Simulation summary

InGa2AlSb4 (C2/m, No. 12) was studied in LDA, where its ΔEf equals 0.0 eV atom⁻¹.
GaAlNAs (R3m, No. 160) was studied in BEEF-vdW, where its volume per atom equals 17 A^3/atom.
Within rSCAN, IrRhCdIn (F-43m, No. 216) is found to have a volume per atom of 16 A^3/atom.
MgHgZn2S4 (P3m1) was studied in WC (remark: doubtful: it includes the strain energy of another functional's geometry), where its ΔEf equals -0.8 eV atom⁻¹.
Within PET-OMat-S (machine-learned potential), Ta5Ru (C2/m, No. 12) is found to have a shear modulus (VRH average) of 70.56 GPa, a polycrystalline Young's modulus (Hill) of 190.6 GPa, a Hill-averaged Poisson ratio of 0.350, a longitudinal wave velocity of the polycrystalline aggregate of 4.379 km/s, a polycrystalline shear wave velocity of 2.101 km/s and a Debye temperature (elastic) of 271.3 K.
Within r²SCAN, K4InBr5 (I4/m, No. 87) is found to have a CBM effective mass of 0.52 m0.
BaZnO2 (P3_121, No. 152) was studied in GGA-PBEsol, where its calculated E_gap equals 2.4 eV.
Within r²SCAN, SrBi2O6 (P-31m, No. 162) is found to have a volume per atom of 16 A^3/atom. Experiment gives SrBi2O6 (P-31m) a volume of 15.77 Å³/atom (diffraction).